Simulation summary

Mg$_{2}$GaSbN$_{4}$ (Pmn2$_{1}$, orthorhombic) by r²SCAN+D3(BJ) → electron effective mass m* 0.19 mₑ
orthorhombic tridymite (silicon dioxide) (C222$_{1}$, orthorhombic), at p = 4.5 GPa by DFT (r2SCAN) → lowest zone-centre optic mode frequency (negative when imaginary) 57.54 1/cm
K3O4Cl (I4/mmm) by DFT (PBEsol) → lowest zone-centre optic mode frequency (negative when imaginary) 41.74 1/cm
NbMoN2 (Pnnm) by DFT (r2SCAN) → formation energy per atom -0.8 eV/atom
Mg$_{3}$Mn$_{2}$FePt$_{6}$ (Cmmm, orthorhombic) by DFT (r2SCAN) (remark: not the ground state) → mean atomic volume 15 Å^3/atom
WCu$_{2}$Ni (Pmmm, orthorhombic) by hybrid DFT (HSE06) → Debye temperature Θ$_{D}$ from the average sound velocity 281.2 K
In$_{2}$Al$_{2}$P$_{3}$As (R3m, rhombohedral) by LAK → calculated band gap E$_{g}$ 1.5 eV
Ba2IrO4 (I4/mmm), -1.5% uniaxial strain along [110], other dimensions held by DFT (r2SCAN) → calculated band gap E$_{g}$ 0.0 eV; vs experiment: Ba2IrO4 (I4/mmm): band gap = 0.11 eV (film, 295 K, optical absorption edge)